At the DFT-r2SCAN level, Mg₆Ag₅In (Immm) shows a number of electrons in occupied 4d states per Ag atom of 9.9, an EF-referenced center of mass of the occupied Ag 4d partial DOS of -5.44 eV, a number of electrons in occupied 5s states per In atom of 1.6, an EF-referenced center of mass of the occupied In 5s partial DOS of -5.92 eV, a number of electrons in occupied 5p states per In atom of 3.6 and an EF-referenced center of mass of the occupied In 5p partial DOS of -2.81 eV.
At the r2SCAN+rVV10 level, SrS2 (C2/c) shows a computed band gap Eg of 1.7 eV. Measurements on SrS2 (C2/c) find a band gap of 2.47 eV (nanostructure, diffuse reflectance).